Simulation summary

With HSE06, we obtain for Cu2O(SO4) [C2/m] a lattice constant a of 9.448 Å, a lattice constant b of 6.353 Å, a lattice constant c of 7.797 Å and a cell angle β of 123.45 degrees. Experiment gives Cu2O(SO4) (C2/m) a = 9.355, b = 6.312, c = 7.628 Å (monoclinic dolerophanite, C2/m setting, x-ray diffraction, on the paper's own axes).

With PBE+D3, we obtain for USi3 [Pm-3m] a lattice constant a of 3.973 Å. In experiments on it, a = 4.04 Å (AuCu3 type, given as U-U distance).

With SCAN, we obtain for chalcopyrite CdSiAs2 a lattice constant a of 5.891 Å and a lattice constant c of 10.942 Å. As measured, it has a = 5.884, c = 10.882 Å (chalcopyrite, 298 K).

With HSE06+D3, we obtain for Rb(H2SeO3)(HSeO3) [P212121] a lattice constant a of 5.891 Å, a lattice constant b of 6.220 Å and a lattice constant c of 17.646 Å. As measured, Rb(H2SeO3)(HSeO3) (P212121) has a = 5.919, b = 6.252, c = 17.951 Å (diffraction, on the paper's own axes).

Calculations on TbIG (Tb3Fe5O12) with B3LYP yield a lattice constant a of 12.505 Å. Experimentally, it has a = 12.436 Å (garnet, 298 K).

Calculations on D019 YAl3 [P63/mmc] with revPBE yield a lattice constant a of 6.327 Å and a lattice constant c of 4.643 Å. When it is measured, a = 6.276, c = 4.582 Å.

Calculations on γ-CsPbI3 [Pnma] with revPBE+D3 yield a lattice constant a of 8.951 Å, a lattice constant b of 12.556 Å and a lattice constant c of 8.517 Å. Experiment gives it a = 10.455, b = 4.801, c = 17.773 Å (powder X-ray diffraction, on the paper's own axes).

Calculations on KSbSe2 [P-1] with MS2 (remark: it relaxed far from the starting structure) yield a lattice constant a of 6.561 Å, a lattice constant b of 6.530 Å, a lattice constant c of 12.393 Å, a cell angle α of 90.55 degrees, a cell angle β of 97.92 degrees and a cell angle γ of 90.44 degrees.

With vdW-DF-cx, we obtain for InAlP2 [I-42d] a lattice constant a of 5.683 Å and a lattice constant c of 11.322 Å.

Calculations on chalcopyrite ZnGeAs2 [I-42d] with r²SCANh yield a lattice constant a of 5.664 Å and a lattice constant c of 11.174 Å. Measurements on it find a = 5.672, c = 11.153 Å (chalcopyrite, 298 K).

With BLYP, we obtain for ferroelectric Sn2P2S6 (remark: it relaxed far from the starting structure) a lattice constant a of 6.912 Å, a lattice constant b of 12.490 Å, a lattice constant c of 14.394 Å and a cell angle β of 123.72 degrees. As measured, it has a = 9.378, b = 7.488, c = 6.513 Å (ferroelectric monoclinic Pn, Pn setting, x-ray diffraction, on the paper's own axes).

With HSE06, we obtain for Sr2CaWO6 [P21/c] a lattice constant a of 5.750 Å, a lattice constant b of 5.876 Å and a lattice constant c of 10.016 Å. As measured, it has a = 5.77, b = 5.854 Å (powder X-ray diffraction, on the paper's own axes).